[HSE06] GaY3S6 (space group Cmc2_1): average volume per atom = 23 A^3/atom
[optB88-vdW] NbTa5 (space group R-3m): average volume per atom = 19 A^3/atom
[PBEsol] Li2RaGeTe4 (space group I-42m): average volume per atom = 32 A^3/atom
[PET-OMat-S (machine-learned potential)] AgNiO2 (space group C2/c): average volume per atom = 12 A^3/atom [experiment: AgNiO2 (R-3m): volume = 11.45 Å³/atom (diffraction)]
[BEEF-vdW] GaPtMo6 (space group Pm-3): average volume per atom = 16 A^3/atom
[MACE-MPA-0+D3(BJ) (machine-learned potential)] ordered Ba0.5Sr1.5HfSe4 (space group Pm): average volume per atom = 30 A^3/atom
[BEEF-vdW] Ga4RhLaGe2 (space group P4/mmm): average volume per atom = 20 A^3/atom
[HSE06] HgZn2S2Se (space group P3m1): average volume per atom = 23 A^3/atom
[rev-vdW-DF2] ordered In0.25Ga0.75SbSeTe2 (space group Pm): average volume per atom = 29 A^3/atom
[PBEsol] NaCuP6O16 (space group C2/m): average volume per atom = 12 A^3/atom
[PBEsol] Cs2P3 (space group Fmmm): average volume per atom = 35 A^3/atom [experiment: volume = 35.29 Å³/atom (diffraction)]
[SevenNet-l3i5 (machine-learned potential)] CdK2Cs2P2 (space group R-3m): average volume per atom = 42 A^3/atom